1. beta-Si$_{3}$N$_{4}$ (P6$_{3}$/m, no. 176), (0001) surface, 4.4 Å film: optB88-vdW computed direct band gap 1.311 eV; vs measured: bulk Si3N4 (cubic spinel, Fd-3m): band gap = 4.8 eV (powder, soft X-ray absorption and emission spectroscopy)